Benchmark for orthorhombic perovskite PrRhO3

Formation energy: calculated: r2SCAN -2.346 eV/atom; r2SCAN+rVV10 -2.382 eV/atom | expt.: -1176 kJ/mol, or -2.437 eV per atom (formation enthalpy, extrapolated from measurements at 875 to 1,325 K, at 298 K, from a solid-state electrochemical cell)
Volume: calculated: r2SCAN+rVV10 12.25 Å³/atom; r2SCAN 12.35 Å³/atom | expt.: 12.13 Å³/atom (294 K, diffraction)